{"compound": "CaHgZn2O4", "space_group": "I-42m", "method": "HSE06", "calculated band gap [eV]": 2.0}
{"compound": "InPS4", "space_group": "#82", "method": "HSE06", "calculated band gap [eV]": 3.6, "experiment": "band gap = 3.44 eV"}
{"compound": "Cu4ZrTe4", "space_group": "I-42m", "method": "HSE06", "calculated band gap [eV]": 2.0}
{"compound": "Bi3InS6", "space_group": "#160", "method": "HSE06", "calculated band gap [eV]": 1.4}
{"compound": "CdCN2", "space_group": "#166", "method": "TASK", "calculated band gap [eV]": 3.6}
{"compound": "CsLaZnTe3", "space_group": "Cmcm", "method": "an optimally tuned hybrid with spin-orbit coupling", "calculated band gap [eV]": 2.6, "experiment": "band gap = 2.12 eV (orthorhombic, approximate)"}
{"compound": "ordoñezite (ZnSb2O6)", "method": "G0W0 with spin-orbit coupling", "calculated band gap [eV]": 3.2, "experiment": "band gap = 3.31 eV (single crystal, 295 K, UV-vis absorption edge)"}
{"compound": "Sr2GeO4", "space_group": "#33", "method": "HSE06", "calculated band gap [eV]": 5.4}
{"compound": "La2Hg3", "space_group": "#63", "method": "r²SCAN", "calculated band gap [eV]": 0.0}
{"compound": "LiV4O10", "space_group": "#6", "method": "r2SCAN+U", "calculated band gap [eV]": 0.6}
{"compound": "BiInSe3", "space_group": "P21/m", "method": "r2SCAN+rVV10", "calculated band gap [eV]": 1.1, "experiment": "BiInSe3 (alloy, R-3m): band gap = 0.85 eV (film, optical)"}
{"compound": "La4Ti5Te3O24", "space_group": "#1", "method": "r2SCANh", "calculated band gap [eV]": 3.1}
{"compound": "Cs2Cu2Sb2Se5", "space_group": "#2", "method": "HSE06", "calculated band gap [eV]": 1.6}
{"compound": "SrLa2O4", "space_group": "#227", "method": "HSE06", "calculated band gap [eV]": 5.1}
{"compound": "Bi2S3", "space_group": "Pnma", "method": "DD-r2SCANH with spin-orbit coupling", "calculated band gap [eV]": 1.4, "experiment": "band gap = 1.3 eV (orthorhombic)"}
{"compound": "Li2LaGa4", "space_group": "R-3m", "method": "r2SCAN+D4", "calculated band gap [eV]": 0.0}
{"compound": "Y2Fe12Co5", "space_group": "#166", "method": "r²SCAN", "calculated band gap [eV]": 0.0}
{"compound": "CuZnGa4", "space_group": "#51", "method": "r²SCAN", "calculated band gap [eV]": 0.0}
{"compound": "Mg7Si8O22(O2)", "space_group": "#12", "method": "HSE06", "calculated band gap [eV]": 5.7}
{"compound": "ZnMn2O4", "space_group": "#141", "method": "HSE06", "calculated band gap [eV]": 3.0, "experiment": "band gap = 1.7 eV (spinel, p-type)"}
{"compound": "LiAlTe2", "space_group": "I-42d", "method": "HSE06", "calculated band gap [eV]": 3.1}
{"compound": "CaLaMnTaO6", "space_group": "#7", "method": "r2SCAN+U", "calculated band gap [eV]": 3.0}
{"compound": "CdGeAsP", "space_group": "#24", "method": "HSE06", "calculated band gap [eV]": 1.0}
{"compound": "SrY2F8", "space_group": "#12", "method": "DD-RSH-CAM with spin-orbit coupling", "calculated band gap [eV]": 13.1}
{"compound": "LaHCl2", "space_group": "P63/mmc", "method": "DD-r2SCANH with spin-orbit coupling", "calculated band gap [eV]": 6.9}
{"compound": "Ge5Te6", "space_group": "#166", "method": "HSEsol", "calculated band gap [eV]": 0.0}
{"compound": "Li4Sm3Ge4", "space_group": "#71", "method": "r²SCAN", "remark": "4f levels left out", "calculated band gap [eV]": 0.0}
{"compound": "Sc4In2O9", "space_group": "#165", "method": "DD-RSH-CAM with spin-orbit coupling", "calculated band gap [eV]": 6.5}
{"compound": "β-Lu2Si2O7", "method": "HSE06", "calculated band gap [eV]": 6.5, "experiment": "optical gap = 7.15 eV (10 K, exciton peak in synchrotron VUV luminescence excitation)"}
{"compound": "Zn2PBr", "space_group": "#122", "method": "HSE06", "calculated band gap [eV]": 2.7}
{"compound": "Zn2Si2AsP3", "space_group": "#5", "method": "HSEsol", "calculated band gap [eV]": 1.8}
{"compound": "Sr4Zn3Si5", "space_group": "#187", "method": "r²SCAN", "calculated band gap [eV]": 0.0}